Task: estimate the a model fitted to full electron-phonon transport (PBEsol, on bands fitted to HSE06's) result for monoclinic Ag2GeS3 (Cc).
Answer: maximum n-type power factor (direction-averaged, from a model fitted to full matrix elements) 5.4 μW/(cm K²)

Task: estimate the r2SCAN+rVV10 result for tetragonal CrO(PO4) (P4/n).
Answer: largest atom-resolved magnetic moment 0.79 μB, J_s 0.15 T and magnetic energy difference ΔE = E_other − E_FM (lowest-energy other order) 1 meV per magnetic atom

Q: What does r2SCAN+rVV10 give for monoclinic Cu2HgSnTe3S (Cm)?
A: The total magnetic moment per atom is 0.00 μ_B/atom.

Q: What does PBEsol give for Cr3AlC2 MAX phase?
A: The bulk modulus B_0 is 215 GPa.

Q: What does r2SCANh give for monoclinic InGa2Te3 (C2/m)?
A: The average volume per atom is 33.9 Å³/atom.

Task: estimate the r2SCAN result for tetragonal CuBe2GaSe4 (I-42m).
Answer: heat of formation -0.73 eV atom⁻¹

Task: estimate the r2SCAN result for trigonal TiCr3Al2C2 (P3m1).
Answer: average volume per atom 11.9 Å³/atom

Task: estimate the HSE06 result for hexagonal cadmium(II) oxide (CdO) (P63/mmc).
Answer: average volume per atom 15.3 Å³/atom
As measured, CdO (Fm-3m) has a volume of 12.94 Å³/atom (diffraction).

Q: What does r2SCAN+rVV10 give for MgAgAs-type ErPdSb?
A: The bulk modulus B_0 is 105 GPa.

Task: estimate the r2SCAN result for the (11-2) surface of Ac5Pt2O12 (C2/m).
Answer: E_surf 0.79 J/m^2

Task: estimate the r2SCAN, with independent particles result for AuCu3-type YPd3.
Answer: k_film(193 nm) 1.93 and thin-film refractive index (n) at λ = 193 nm 1.14

Task: estimate the r2SCAN+DMFT at 600 K with a fixed double counting result for tetragonal HoMn2Al2C (P4/mmm).
Answer: change in resistivity ρ on lowering the assumed scattering rate from Γ to Γ/10 37 % and paramagnetic DMFT electronic thermal conductivity at 600 K 10.7 W/mK

Task: estimate the r2SCAN result for orthorhombic YCoSn (Pnma).
Answer: bandwidth of hyperbolic dispersion 0.00 eV, chroma √(a*² + b*²) 0.0, L* value 71.7, CIELAB a* 0.00, CIELAB yellow-blue coordinate b* 0.0 and smallest principal plasma frequency ħω_p 1.48 eV

Q: What does r2SCAN, at 300 K with vibrations give for ErNiRh2B (P4/mmm)?
A: The r2SCAN volume at 300 K including vibrational effects is 13.76 Å³/atom.

Q: What does r2SCANh give for tetragonal BiAl2S4 (P4/nnc)?
A: The computed minimum direct band gap is 3.60 eV, the density is 3.76 g/cm3 and the decomposition energy (negative if stable) is -43 meV per atom.

Q: What does r2SCAN give for V5GaC2 (Immm)?
A: The 1/α at 30.4 nm (TDDFT) is 18.9 nm, the 1/α at 58.4 nm (TDDFT) is 8.5 nm, the reflectivity at 30.4 nm (TDDFT) is 0.42 % and the reflectivity at 58.4 nm (TDDFT) is 19.7 %.